[MACE-MPA-0 (machine-learned potential)] trigonal Ni3Co3N2 (space group No. 150), superlattice period 1 + 1: bulk modulus B = 183 GPa
[DFT-PBE] orthorhombic Mo6WNb (space group No. 47), superlattice period 2 + 2: cell volume per atom = 16.0 Å³/atom
[DFT (r2SCAN)] trigonal BiNaTeSe (space group No. 156), superlattice period 1 + 1: electron effective mass m* = 0.51 m0
[DFT-PBEsol] TaVNbCN2 (space group Amm2), 1 + 1 superlattice: formation energy per atom = -0.92 eV atom⁻¹
[DFT-PBEsol] ScY2GaN4 (space group R-3m): electron effective mass m* = 0.31 m0
[DFT-PBE] rhombohedral InTlCs2Cl6 (space group No. 160), superlattice period 2 + 2: direction-averaged hole mass m_h (harmonic mean) = 0.557 m0
[DFT (r2SCAN)] SnPbZrRuO6 (space group R3m), 1 + 1 superlattice: net spin moment = 0.20 μ_B/atom
[r2SCAN+rVV10] IrO2, 2D sheet, bilayer, one layer rotated by 180°, O directly above O: WF = 6.74 eV
[EAM (force field)] bcc W: cell volume per atom = 15.8 Å³/atom; vs lab value: volume = 15.85 Å³/atom (diffraction)
[DFT (LDA)] rhombohedral AlGa2InO6 (space group No. 146) (remark: doubtful): direction-averaged hole mass m_h (harmonic mean) = 1.587 m0
[DFT (r2SCAN)] fcc Ir: D(E) averaged from about 0.4 eV below to about 0.4 eV above E_F = 0.913 states/eV per atom, Drude plasma energy ħω_p averaged over directions = 10.71 eV, direction-averaged resistivity scaling figure of merit (ρ_0λ) = 3.733 10⁻¹⁶ Ω m²; vs lab value: Ir (Fm-3m): product of resistivity and mean free path = 3.8 10⁻¹⁶ Ω m² (film, 295 K, by Fuchs' model, Fuchs-Sondheimer fit of resistivity against thickness)
[MACE-MPA-0 (machine-learned potential)] hexagonal Sc2YLaO6 (space group No. 187), superlattice period 2 + 2: G_VRH = 61.60 GPa, Hill-averaged Young's modulus = 161.3 GPa, Poisson's ratio ν_H in the Hill approximation = 0.309, aggregate compressional wave velocity V_P = 6.874 km s⁻¹, transverse elastic wave velocity in the polycrystal = 3.611 km s⁻¹, elastic-constant Debye temperature T_D = 492.6 K
[SCAN] WSeTe, 2D sheet, bilayer, parallel stacking, Te over Se (remark: doubtful): E_vac − E_CBM = 4.64 eV
[DFT (LDA)] orthorhombic Co2FeMn (space group No. 71): D(E) averaged from about 0.4 eV below to about 0.4 eV above E_F = 1.343 states/eV per atom, spin polarization near E_F = -8.21 %, max. atomic spin moment m_s = 2.377 μ_B
[DFT-PBEsol] orthorhombic VZrSiGe (space group No. 25): formation energy per atom = -0.38 eV atom⁻¹
[revTPSS] cubic BiAgLi2 (space group No. 216): D(E) averaged from about 0.4 eV below to about 0.4 eV above E_F = 0.099 states/eV per atom
[PET-OMAD-S+D3(BJ) (machine-learned potential)] monoclinic Ga2Al2PAs2Sb (space group No. 8), superlattice period 2 + 2: G_VRH = 34.48 GPa, Hill-averaged Young's modulus = 88.54 GPa, Poisson's ratio ν_H in the Hill approximation = 0.284, Vickers hardness (empirical model) = 5.207 GPa, aggregate compressional wave velocity V_P = 5.036 km s⁻¹, transverse elastic wave velocity in the polycrystal = 2.767 km s⁻¹
[DFT-PBEsol] hexagonal OsRu (space group No. 187), superlattice period 1 + 1: density = 17.76 g/cm3, average nearest-neighbor distance ⟨d_NN⟩ = 2.652 Å, unit-cell parameter a = 2.710 Å, cell length c = 4.282 Å, mean bond length at the Os site for 12-fold coordination = 2.681 Å, mean bond length at the Ru site for 12-fold coordination = 2.681 Å
[PET-OMat-S (machine-learned potential)] orthorhombic Ni3Co3RuFe (space group No. 25), superlattice period 2 + 2: cell volume per atom = 11.4 Å³/atom
[AM05] tetragonal ordered CdSe0.5Te0.5 (space group No. 115): cell volume per atom = 31.6 Å³/atom
[DFT (r2SCAN)] trigonal V4C2AsP (space group No. 164), superlattice period 2 + 2: D(E) averaged from about 0.4 eV below to about 0.4 eV above E_F = 0.492 states/eV per atom
[DFT-PBE] BaNiPdAs2 (space group P21/m), 1 + 1 superlattice: calculated band gap = 0.00 eV
[DFT-PBE] orthorhombic VTiNb2Si4 (space group No. 25): D(E) averaged from about 0.4 eV below to about 0.4 eV above E_F = 0.557 states/eV per atom
[DFT-PBEsol] InBN2 (space group P3m1): calculated band gap = 0.80 eV
[AM05] CuAu-ordered InGaSb2 (space group P-4m2), 1 + 1 superlattice (remark: doubtful): elastic-constant Debye temperature T_D = 213.5 K
[PBE+D3] SbBiSeTe2, 2D sheet, bilayer, 180° twist, Te on top of Se (remark: doubtful): E_vac − E_CBM = 4.57 eV
[SevenNet-l3i5+D3(BJ) (machine-learned potential)] orthorhombic TaScO4 (space group No. 65): cell volume per atom = 12.0 Å³/atom
[DFT-PBE] IrNiPtCu3 (space group P3m1), 1 + 1 superlattice: net spin moment = 0.16 μ_B/atom
[PW91] hexagonal LaBaSi4 (space group No. 191) (remark: doubtful: it includes the strain energy of another functional's geometry): formation energy per atom = -0.49 eV atom⁻¹
[PET-OMat-S (machine-learned potential)] trigonal SnCoCuMn2Ge (space group No. 156), superlattice period 2 + 2: bulk modulus B = 94 GPa
[PBE+D3(BJ)] tetragonal ordered Sr0.5Ca0.5H2 (space group No. 129), superlattice period 2 + 2: formation energy per atom = -0.57 eV atom⁻¹
[DFT-PBE] CdI2, sheet, two layers, turned 180°, I over I: ionization energy = 6.25 eV